Calculated properties

Compound; Space group; expt.; Method; Remark; Result
C1 P2 V4; No. 55; -; r2SCAN; -; ΔHf -0.8 eV per atom
K1 Ni6 O12; No. 87; -; r2SCAN; -; V/N 10 A^3/atom
Ba1 In2 O4; No. 227; Ba1 In2 O4 (P21/c): volume = 14.68 Å³/atom (diffraction); r2SCAN; -; V/N 16 A^3/atom
4H-strontium manganite; No. 194; SrMnO3 (4H hexagonal perovskite, P63/mmc): band gap = 2.5 eV (film, UV-Vis transmission); r2SCANh; -; "computed Eg^dir 3.31 eV; ρ 5.50 g/cm3"
Co1 F12 Li1 Rh2; No. 148; -; r2SCAN+U+rVV10; the magnetic order is undecided; "maximum atomic magnetic moment μ_max 2.80 Bohr magnetons; magnetisation μ0M 0.38 T; magnitude of the spin polarisation of the Fermi-level density of states 100 %; energy of the lowest non-ferromagnetic order relative to the ferromagnetic state 1 meV per magnetic atom"
Cu3 In1 O12 Tc3 Y1; No. 148; -; r2SCAN+U; -; V/N 11 A^3/atom
C2 Hf3 Si1(20-21) surface; No. 194; -; r2SCAN; -; γ_surf 2.2 J m⁻²
La3 Ni2 O8 Sr1; No. 38; -; r2SCAN+U; -; ΔHf -2.9 eV per atom
B1 Cu2 Nb2; No. 166; -; r2SCAN; -; ΔHf 0.0 eV per atom
CoInIrS4; C2/m; -; r2SCAN+rVV10; -; "ρ 6.22 g/cm3; E_hull (compound itself excluded from the hull) 13 meV per atom; cohesive energy per atom 4.53 eV per atom"
Ag1 As1 Cu2 S4(121) surface; No. 82; -; r2SCAN+rVV10; may be polar; γ_surf 0.5 J m⁻²
Co4 Ge1 Mn2 Si1(001) surface; No. 123; -; r2SCAN; -; γ_surf 2.3 J m⁻²